LuAsO4 (I41/amd); HSE06; atomic volume 12.8 Å^3/atom [measured: volume 12.53 Å³/atom (diffraction)]
strontium magnesium iron oxide Sr3MgFe2O9 (P-3m1), -3% biaxial strain in the (0001) plane; r²SCAN; atomic volume 10.8 Å^3/atom
AgPtCuAl5 (P4mm), -0.75% uniaxial strain along [001]; r²SCAN; atomic volume 14.9 Å^3/atom
Ba2La2O5 (P4/mmm); PBEsol; atomic volume 20.0 Å^3/atom
intermetallic Ti3Co2Al3 (P-62m); PET-OMat-S (machine-learned potential); atomic volume 14.7 Å^3/atom
strontium lanthanum selenide Sr3LaSe4 (Cmmm); PBEsol; atomic volume 28.9 Å^3/atom
cadmium hafnium fluoride CdHfF6 (Fm-3m); r²SCAN; atomic volume 18.7 Å^3/atom
intermetallic RhPtAgAl (F-43m); LAK; atomic volume 15.9 Å^3/atom
sodium aluminum sulfide NaAlS2 (P-3m1); PBEsol; atomic volume 17.8 Å^3/atom
W3VS3Se5 (P3m1); r²SCAN+D3(BJ); atomic volume 19.4 Å^3/atom
TiSn3S4Se4 (Pm), +3% uniaxial strain along [010]; r²SCAN+rVV10; atomic volume 24.4 Å^3/atom
In4NP2Sb (P3m1); r²SCAN; atomic volume 25.1 Å^3/atom